LaLuAl₂O₆ (R32), +1.2% (0001) biaxial strain / PBEsol / mean atomic volume 10.5 Å3/atom
Fe₃Au (Pm3̄m) / PET-OMat-S (machine-learned potential) / min. optical phonon freq. at Γ (imag. as negative) 119.9 cm^-1
W₄S₃Se₅ (P3m1), -1% (0001) biaxial strain / GFN1-xTB (tight binding) (remark: doubtful: it relaxed to a cell whose proportions differ from the given one's by over 8%) / mean atomic volume 17.8 Å3/atom
TiPtAl₂ (Fm3̄m), -1% uniaxial strain parallel to [110] / AM05 / magnetic moment per atom 0.50 Bohr magnetons per atom
PdNi₃Ge₄ (Pm) / PBEsol / mean atomic volume 13.8 Å3/atom
Mg₂SiO₄ (P3̄m1), -1% uniaxial strain parallel to [0001] / MACE-MPA-0 (machine-learned potential) / elastic strain energy 0.993 meV atom⁻¹ / axial stress under uniaxial loading (tensile positive) -2.941 GPa
Ag₂ZnO₂ (P2₁/c) / LDA / calculated bandgap energy 0.00 eV
Ge2ZrSiO6 (Pmm2), at 3 GPa / PBEsol / lattice parameter along the a axis 3.775 angstrom / b 7.140 angstrom / unit-cell edge length c 4.375 angstrom / volumetric mass density 5.077 g/cm³ / mean nearest-neighbour (NN) spacing 1.859 angstrom / average distance from the Si site to its 5 nearest neighbors 1.775 angstrom
La₄LuSc₃O₁₂ (P1̄) / PET-MAD-S 1.6+D3(BJ) (machine-learned potential) / mean atomic volume 13.4 Å3/atom
Hf2Pd (I4/mmm) / r2SCAN+rVV10 / C13 126.5 GPa / C33 169.7 GPa / C44 76.98 GPa / isotropic Poisson ratio (VRH) 0.322 / longitudinal wave speed cL in a polycrystal 4.131 km s⁻¹ / S-wave velocity of the polycrystalline material 2.119 km s⁻¹
Pb₂ZrTiO₆ (Amm2), -2% uniaxial strain parallel to [010] / PET-OMat-S (machine-learned potential) / elastic strain energy 2.046 meV atom⁻¹ / axial stress under uniaxial loading (tensile positive) -2.020 GPa
Sn₂Si₃C₅ (R3m) / PET-OMAD-S (machine-learned potential) / mean atomic volume 12.5 Å3/atom
In₃AlP₄ (Cm), -1.6% uniaxial strain parallel to [001] / PBE / mean atomic volume 24.6 Å3/atom
RuAs (Pnma), -3% uniaxial strain parallel to [001] / r²SCAN / d_max from As to its first coordination shell 2.583 angstrom / average transverse strain 1.613 %
BiVO₄ (I4̄m2), at 5 GPa / PBE / D(E) averaged from about 0.2 eV below to about 0.2 eV above EF 0.078 states/eV per atom
SnGeSi2O8 (P3), +0.8% biaxial strain in the (0001) plane / GLLB-SC / calculated bandgap energy 6.67 eV
Ga₅P₂As₃ (I4̄m2), -2.4% (001) biaxial strain / MACE-MPA-0 (machine-learned potential) / mean atomic volume 22.0 Å3/atom
Hf₃Ta₃BC₅ (Cm), +0.8% (001) biaxial strain / PBEsol / D(E) averaged from about 0.4 eV below to about 0.4 eV above EF 0.270 states/eV per atom / elastic strain energy 2.780 meV atom⁻¹ / half-trace of the in-plane stress tensor (compression negative) 4.612 GPa
Ge₂SSe (R3̄m) / PET-OMat-S (machine-learned potential) / mean atomic volume 21.4 Å3/atom
LaCu₂ (P6/mmm) / PBE / mean atomic volume 20.9 Å3/atom [measured: volume 20.81 Å³/atom (diffraction)]
CaSrHf₂O₆ (Pmm2) / PBE (remark: without LO-TO splitting) / highest optical phonon frequency at Γ 763 cm^-1
2H-SiC (P63mc), -1.5% biaxial strain in the (10-10) plane / PBEsol / elastic strain energy 8.314 meV atom⁻¹ / half-trace of the in-plane stress tensor (compression negative) -8.697 GPa
TiVO₄ (P2₁/m) / PBE / largest atomic spin magnetic moment 0.928 μB
Nb₂TiVO₈ (Pmmm), (001) biaxial strain, ε∥ = +3%, ε⊥ = 0 / PBEsol / magnetic moment per atom 0.17 Bohr magnetons per atom
R-phase BiFeO₃, -0.8% uniaxial strain parallel to [0001] / PET-OMat-S (machine-learned potential) (remark: not the ground state) / mean atomic volume 12.9 Å3/atom [measured: unstrained BiFeO3 (R3c): volume 12.40 Å³/atom (10 K, diffraction)]
SiGe (P6₃mc), -4.5% (0001) biaxial strain / PBEsol / calculated bandgap energy 0.00 eV [measured: Si0.5Ge0.5 (alloy, amorphous): optical gap 1.45 eV (film, hydrogenated a-Si,Ge:H, about 50 at.% Ge, glow discharge, Tauc plot)]
PtNi₃Ge₂Si₂ (Pm), -1.5% (001) biaxial strain / PET-OMat-S (machine-learned potential) / mean atomic volume 13.5 Å3/atom
GeSi₂N₄ (Pm) / PBE (remark: doubtful: it includes the strain energy of another functional's geometry) / formation energy per atom -0.77 eV atom⁻¹
Ni₄B₃ (Pnma), -2% (001) biaxial strain / PET-MAD-S 1.6 (machine-learned potential) / mean atomic volume 8.0 Å3/atom [measured: unstrained Ni4B3 (Pnma): volume 8.36 Å³/atom (diffraction)]
GeSi₃ (R3m) / GFN1-xTB (tight binding) / C44 38.11 GPa
Na₆S₅O (P31m), (0001) biaxial strain, ε∥ = +3.6%, ε⊥ = 0 / PBEsol / elastic strain energy 9.920 meV atom⁻¹ / half-trace of the in-plane stress tensor (compression negative) 1.906 GPa
LaLu₂TiO₆ (P3m1) / LDA+U / D(E) averaged from about 0.2 eV below to about 0.2 eV above EF 0.231 states/eV per atom / spin polarisation near the Fermi level 80.74 % / largest atomic spin magnetic moment 0.742 μB